{"formula": "YPb2SbO6", "sg": "C2/m", "case": "+4.5% shear strain between [001] and [010]", "xc": "HSE06 hybrid DFT", "calculated Eg [eV]": 3.38}
{"formula": "Ba2SeH2", "sg": "P-3m1", "xc": "MACE-MPA-0 (machine-learned potential)", "ΔEf [eV/atom]": -1.15}
{"formula": "CsMg4Sb3", "sg": "P4/mmm", "case": "at 2 GPa", "xc": "rSCAN", "cell volume per atom [Å3/atom]": 30.1}
{"formula": "Ba2LaSbO6", "sg": "Fm-3m", "xc": "r2SCAN meta-GGA", "remark": "without LO-TO splitting", "ω_max(Γ) [cm-1]": 750}
{"formula": "MnRuCoAl", "sg": "F-43m", "xc": "WC", "electronic density of states near the Fermi level (within about 0.2 eV) [states/eV per atom]": 0.914, "mean Fermi velocity ⟨vF⟩ [10⁵ m/s]": 1.233, "near-EF spin polarization [%]": 95.41, "largest atomic spin magnetic moment [Bohr magnetons]": 2.476}
{"formula": "LuRu", "sg": "Pm-3m", "xc": "WC", "electronic density of states near the Fermi level (within about 0.4 eV) [states/eV per atom]": 0.994}
{"formula": "1T-tantalum(IV) selenide", "case": "+1.6% uniaxial strain along [11-20]", "xc": "rVV10", "cell volume per atom [Å3/atom]": 23.0, "measured": "unstrained TaSe2 (P63/mmc): volume = 21.67 Å³/atom (diffraction)"}
{"formula": "Rb2SrMgBi2", "sg": "P-4m2", "case": "on the lattice of Cs2SrMgBi2", "xc": "DFT (PBEsol)", "lowest zone-centre optic mode frequency (negative when imaginary) [cm-1]": 42.72}
{"formula": "Al3Ga2P3Se3", "sg": "Pmm2", "xc": "SCAN+rVV10", "ΔEf [eV/atom]": -0.72}
{"formula": "WRuAl2", "sg": "I4/mmm", "xc": "r2SCAN meta-GGA", "electronic density of states near the Fermi level (within about 0.2 eV) [states/eV per atom]": 0.663, "mean Fermi velocity ⟨vF⟩ [10⁵ m/s]": 5.622, "direction-averaged Drude plasma frequency [eV]": 6.490, "basal-plane Drude plasma energy ħω_p [eV]": 6.623, "free-carrier plasma energy in the c direction [eV]": 6.217, "⟨ρλ⟩ (orientational average) [10⁻¹⁶ Ω m²]": 7.233}
{"formula": "BaSr3Cl4I4", "sg": "I4mm", "xc": "DFT (PBEsol)", "static relative permittivity": 9.5}
{"formula": "ordered PbGe0.5Si4.5", "sg": "P3m1", "xc": "HSE06 hybrid DFT", "lowest zone-centre optic mode frequency (negative when imaginary) [cm-1]": 30.40}